PBEsol gives the (10-10) face of hcp Co in P63/mmc (13.0 Å thick film) a WF of 3.85 eV. When Co (hcp, P63/mmc) is measured, the work function is 5 eV.
PBEsol predicts that Cu4BiAs3S4 in Pm has a density of states N(E) averaged over approximately EF ± 0.4 eV of 0.131 states/eV per atom.
rev-vdW-DF2 gives Bi substituting for Ta in 1T-TaS2 in P-3m1 (25% Bi) a density of states N(E) averaged over approximately EF ± 0.4 eV of 0.351 states/eV per atom.
PBEsol predicts that Ge2SnSiO8 in P1 has an a-axis lattice constant of 5.173 Å, a b lattice parameter of 5.216 Å and a c lattice constant of 8.751 Å.
PET-OMat-S (machine-learned potential) gives CoGa3 in P42/mnm a heat of formation of -0.26 eV atom⁻¹. In experiments on it, the formation enthalpy is -117.6 kJ/mol, or -0.3047 eV/atom (powder, 298 K, direct synthesis calorimetry).
rSCAN gives TaTe2 in P63/mmc (remark: doubtful: it includes the strain energy of another functional's geometry) a heat of formation of -0.38 eV atom⁻¹.
AM05 predicts that an Al dopant on a Si site (site 2 of 6) in Si6GeCSn4 in Pm (x_Al = 16.7%) has a density of states N(E) averaged over approximately EF ± 0.4 eV of 0.223 states/eV per atom.
PBEsol predicts that Al3FeCo2Ni2 in I4mm has a heat of formation of -0.48 eV atom⁻¹.